Compound; Symmetry; System; Theory; Remark; Atomic volume [Å3/atom]; observed
ordered InP0.5As0.5; I-42d, No. 122; -; GFN1-xTB (tight binding); -; 27; -
ordered Hf0.75Ti0.25Se2; P-4m2, No. 115; -; MACE-MPA-0+D3(BJ) (machine-learned potential); -; 22; -
AgW4Ta3; Pm, No. 6; +0.5% uniaxial strain parallel to [010]; EAM (force field); -; 17; -
NiAgPI; R3m, No. 160; -; PET-OMat-S (machine-learned potential); -; 21; -
B2 ZrRu; -; -; PBEsol; -; 17; volume = 17.16 Å³/atom (diffraction)
PdAuAgPb; R-3m; at 5 GPa; PBE; -; 19; -
Al4MnHgSe8; F-43m, No. 216; -; PBE; not the ground state; 23; -
Ti2VHfO8; P422, No. 89; -; PET-OMat-S (machine-learned potential); -; 10; -
Zn3GeO4; R3m, No. 160; (0001) in-plane biaxial strain of +1.5%; rev-vdW-DF2; -; 13; -
HfSiC2; P3m1, No. 156; -; r2SCAN; -; 13; -
Zr2SnBaO6; Pmm2, No. 25; -; PBEsol; -; 15; -
In6As5Sb; Cm; -; PBEsol; -; 29; -
Nb3Hf4ZrN8; R3m, No. 160; under 10 GPa; LDA; -; 11; -
WMg; Cmmm, No. 65; -; LDA; -; 16; WMg (P2/c): volume = 32.58 Å³/atom (diffraction)
BaAu2ZrSe4; Imm2; -; PBE; -; 32; -
Cr4CN3; Pm-3m, No. 221; -; PBEsol; not the ground state; 8; -
PX-phase lead titanate; -; -1% uniaxial strain parallel to [001]; PET-MAD-S 1.6 (machine-learned potential); -; 15; unstrained PbTiO3 (I4/m): volume = 14.65 Å³/atom (293 K, diffraction)
Ti4MoN3; P63/mmc; -; PBEsol; -; 11; -
GaAl4PAs4; R3m; -1% biaxial strain in the (0001) plane; GFN1-xTB (tight binding); -; 22; -
ordered Sn0.5Si0.5O2; F-43m, No. 216; under 5 GPa; PBE+SOC; -; 22; -
Ru2SrAs2; I4/mmm, No. 139; -3% uniaxial strain parallel to [100]; PBEsol; -; 19; -
lithium nitride (Li3N); P6/mmm, No. 191; -0.5% uniaxial strain parallel to [0001]; PET-MAD-S 1.6 (machine-learned potential); -; 11; unstrained Li3N (P6/mmm): volume = 11.36 Å³/atom (diffraction)
bcc tantalum; -; (110) in-plane biaxial strain of +4.5%; spline MEAM (force field); -; 19; unstrained Ta (Im-3m): volume = 18.01 Å³/atom (diffraction)
Nb4N; Pm-3m; -; BLYP; -; 17; -
ZnPb2SSe2; I-4m2, No. 119; -; MACE-MPA-0 (machine-learned potential); -; 33; -
Pd3PtGe4; Pm, No. 6; -; PET-OMat-S (machine-learned potential); -; 17; -
NiCo2Fe3; P4/mmm, No. 123; (001) in-plane biaxial strain of -1.2%; PET-OMat-S (machine-learned potential); -; 11; -
Th3Si2; P4/mbm, No. 127; -; r2SCAN; -; 26; volume = 25.50 Å³/atom (diffraction)
AlInCdO4; R3m, No. 160; (0001) in-plane biaxial strain of +0.75%; PBEsol; -; 12; -
gadolinium dodecaboride (GdB12); Fm-3m, No. 225; -1% uniaxial strain parallel to [110]; PBEsol; -; 8; -
titanium monosilicide (TiSi); Cmmm, No. 65; -; PBEsol; -; 14; -
cuprite (cuprous oxide); -; (001) in-plane biaxial strain of +4.5%; PBE+D3; -; 13; unstrained Cu2O (Pn-3m): volume = 12.96 Å³/atom (diffraction)